Simulation summary

At the LC-ωPBE level, sodium peroxide [P6_3/mmc] shows a calculated band gap of 9.72 eV. According to HSE06, ZnHg2SnS4 [I-42m] has a formation energy of -0.36 eV per atom. At the r²SCAN+rVV10 level, lithium hafnium chloride [R-3] (uniaxially strained by -3% along [11-20]) shows a volume of 21.8 Å³ per atom. According to mBEEF, CdCa2I6 [P-31m] (remark: doubtful) has a hole mass (harmonic mean over directions) of 0.975 m_e. According to PBEsol, RuMnTa2 [Fm-3m] has an elastic constant C44 of 87.36 GPa, a Poisson's ratio (Hill average) of 0.362, a longitudinal speed of sound in a polycrystal of 5.058 km/s, a transverse speed of sound in a polycrystal of 2.350 km/s and an elastic Debye temperature of 321.6 K. At the r²SCAN level, YScO2 [R-3m] (remark: without LO-TO splitting) shows a highest zone-center phonon frequency of 614 cm⁻¹. According to PBEsol, Sc6O [P-31m] (at 1.5 GPa) has a density of states within about 0.2 eV of the Fermi level of 1.448 states/eV per atom. According to r²SCAN, SrCaN4 [C2] has a shortest distance from Ca to its first shell of neighbours of 2.311 Å and a longest distance from Ca to its first shell of neighbours of 2.783 Å. At the PBEsol level, ErRbTe2 [R-3m] shows a volume of 35.9 Å³ per atom. At the HSE06 level, ordered Sn0.25Si0.25Ge0.5 [Pmm2] (at 1.5 GPa) shows a volume of 24.4 Å³ per atom. According to PBEsol+D4, ordered Ga0.5Al0.5P [P2/m] has a volume of 20.2 Å³ per atom. In the lab, LaCuO3 (R-3c) shows a volume of 11.54 Å³/atom (diffraction). According to r²SCAN+D3(BJ), LaCuO3 [R-3c] has a volume of 11.3 Å³ per atom. At the PET-OMAD-S (machine-learned potential) level, ordered Ba5Sb0.5P3.5 [C2] shows a bulk modulus of 33 GPa. At the MACE-MPA-0 (machine-learned potential) level, Al4Ga2ZnY [P4/mmm] shows a volume of 18.6 Å³ per atom. According to PBEsol, GaNiHf4 [I422] has a formation energy of -0.35 eV per atom. According to r²SCAN, CsAlSeS [Ama2] (-0.5% uniaxial strain along [001]) has a lattice constant a of 5.953 Å, a lattice constant b of 12.82 Å, a lattice constant c of 7.635 Å, a density of 3.088 g/cm³, a mean distance to the nearest neighbour of 2.629 Å and a shortest distance from Cs to its first shell of neighbours of 3.612 Å. According to rev-vdW-DF2, Au2In2SnSb [R3m] has a volume of 25.2 Å³ per atom. According to HSE06, SnPd [Pnma] has a density of states within about 0.2 eV of the Fermi level of 0.218 states/eV per atom. According to PBEsol, TiVCN [P4/nmm] has a lattice constant a of 2.939 Å, a lattice constant c of 8.379 Å, a density of 5.730 g/cm³ and a mean distance to the nearest neighbour of 2.046 Å. At the PET-OMAD-S (machine-learned potential) level, Ag2Hg2Sc2TeS5 [P1] shows a bulk modulus of 55 GPa. In experiments on Sc2Si2O7 (C2/m), the volume is 11.47 Å³/atom (diffraction). According to r²SCAN, thortveitite-type scandium disilicate has a volume of 11.6 Å³ per atom. According to GW (G₀W₀@PBE), SnPS3 [R-3] ([11-20] axis strained by -3%, remaining dimensions unchanged) has a calculated smallest direct gap of 2.479 eV. At the r²SCAN level, In4P3Bi [P-43m] (in the In4As3Bi lattice) shows a calculated band gap of 0.00 eV. At the r²SCAN level, AgRuBa2C [P4/mmm] shows a density of 6.171 g/cm³, a mean distance to the nearest neighbour of 2.652 Å, a lattice constant a of 5.864 Å, a lattice constant c of 3.878 Å and a mean distance from the Ru site to its 2 nearest neighbours of 1.939 Å. According to PBEsol, Ga4P2AsSb [P3m1] has a lowest optical phonon at the zone centre (negative if imaginary) of 40.29 cm⁻¹. According to SCAN+rVV10, Sn2AsSe [R-3m] (in the Sn2AsTe lattice) has a calculated band gap of 0.00 eV. At the r²SCAN+D3(BJ) level, Cu2Na3KAs2 [Pm] shows a calculated band gap of 0.78 eV. According to PBEsol, K2CdF6 [Fm-3m] has a formation energy of -1.90 eV per atom. According to PBEsol, Ni2W [Cmcm] has a lowest optical phonon at the zone centre (negative if imaginary) of 129.6 cm⁻¹, an electron-phonon coupling constant λ of 0.183 and an electrons' mean free path at 300 K of 10.52 nm. At the PBEsol level, B5As2Sb3 [Imm2] shows a formation energy of 0.24 eV per atom. Experiment gives Ga2ZnGeN4 (alloy, P63mc) a band gap of 3.02 eV. At the HSE06 level, Ga2ZnGeN4 [Pmm2] shows a calculated smallest direct gap of 1.830 eV. At the rVV10 level, ZrPt3S3Se5 [Pm] shows a formation energy of -0.62 eV per atom.